Calculated properties

| Compound | Space group | Case | Theory | Remark | Result | experiment |
|---|---|---|---|---|---|---|
| monoclinic NiWO₄ | - | +3% uniaxial strain along [100] | LDA+U | not the ground state | maximum atom-resolved spin moment 1.779 μ_B | NiWO4 (P2/c): ordered moment = 2.25 μB (for Ni, by neutron diffraction, on a single crystal) |
| Si6CSn5 | Cm | -2.4% uniaxial strain along [100] | GGA-PBE | - | N(E) within ~0.4 eV of EF 0.382 states/eV per atom; strain energy 1.945 meV per atom; uniaxial stress (tension positive) -0.981 GPa | - |
| LaScO₃ | P3m1 | - | HSE | - | calculated Eg 5.25 eV | LaScO3 (Pnma): band gap = 6.0 eV (onset of optical conductivity) |
| Mg2CdZn2Te5 | Imm2 | -1.5% biaxial strain in the (010) plane | r²SCAN | - | a-axis length 4.401 angstrom; lattice constant b 4.530 angstrom; c lattice constant 31.45 angstrom; density 4.926 g/cm³; mean nearest-neighbor separation 2.713 angstrom; shortest Te–X distance (X in the first shell) 2.647 angstrom | - |
| HfSe | P6̄m2 | on the lattice of HfS | r²SCAN | - | N(E) within ~0.2 eV of EF 0.070 states/eV per atom | - |
| LaRu3Si2 | P6/mmm | -3% uniaxial strain along [0001] | GGA-PBE | - | average transverse strain 1.541 % | - |
| Nb | - | - | SCAN | - | cell volume per atom 18.1 A^3/atom | volume = 18.56 Å³/atom (diffraction) |
| La₂Zr₂O₇ pyrochlore | - | +3% uniaxial strain along [001] | HSE | - | calculated direct band gap 5.507 eV | - |
| Mg2Cd2S3Se | Cmmm | +1% biaxial strain in the (010) plane | PET-OMAD-S (machine-learned potential) | without LO-TO splitting | highest Γ-point phonon frequency 279 cm-1 | - |
| GaAlAsBi | I2₁2₁2₁ | +1% biaxial strain in the (001) plane | MACE-MPA-0 (machine-learned potential) | - | cell volume per atom 28.3 A^3/atom | - |
| TiGeO₄ | P4̄2₁m | - | GGA-PBEsol | without LO-TO splitting | highest Γ-point phonon frequency 799 cm-1 | - |
| SnGeSi2O8 | C2 | - | HSE06@PBE | - | calculated Eg 5.34 eV | - |
| Pb2HfSnO6 | Pmm2 | +2% biaxial strain in the (010) plane | HSE06@PBE | - | calculated direct band gap 3.883 eV | - |
| CdZn₂O₃ | P3m1 | - | SevenNet-0 (machine-learned potential) | - | ΔHf -1.29 eV per atom | - |
| Pb₂ZrRuO₆ | P4/mmm | - | PW91 | - | N(E) within ~0.2 eV of EF 0.358 states/eV per atom; spin polarization ratio near the Fermi energy -15.00 %; maximum atom-resolved spin moment 1.028 μ_B | - |
| Ge₂Ga₂Te₅ | P3̄m1 | -1.2% biaxial strain in the (0001) plane | BLYP | doubtful: the k-mesh, or the interpolation on it, may be too coarse | N(E) within ~0.2 eV of EF 0.388 states/eV per atom | - |